Crystal  Symmetry  System  Theory  Result  expt.
orthorhombic ScCoSi2  #63  compare: mixture  DFT (LDA)  DFT-LDA atomic volume 14.18 Å^3/atom; LDA-calculated formation enthalpy ΔHf at 0 K -0.813 eV/atom  -
hexagonal Li2Pd  #191  temperature: 300  self-consistent phonons (a learned potential corrected by PBEsol, on DFT's structure as the potential relaxed it when warm)  static frequency of the softest superlattice mode at 300 K from SCPH using an interatomic potential corrected to PBEsol -58 1/cm; static frequency ω of the lowest-lying unit-cell-doubling phonon at T = 300 K by SCPH on a PBEsol-corrected potential 42 1/cm; static frequency of the lowest zone-center optical phonon at 300 K (SCPH, PBEsol-corrected potential) -58 1/cm; anharmonicity measure σ at 300 K (SCPH, PBEsol-corrected potential) 0.32; SCPH volume V at T = 300 K using an interatomic potential corrected to PBEsol 13.95 Å^3/atom  volume = 14.09 Å³/atom (diffraction)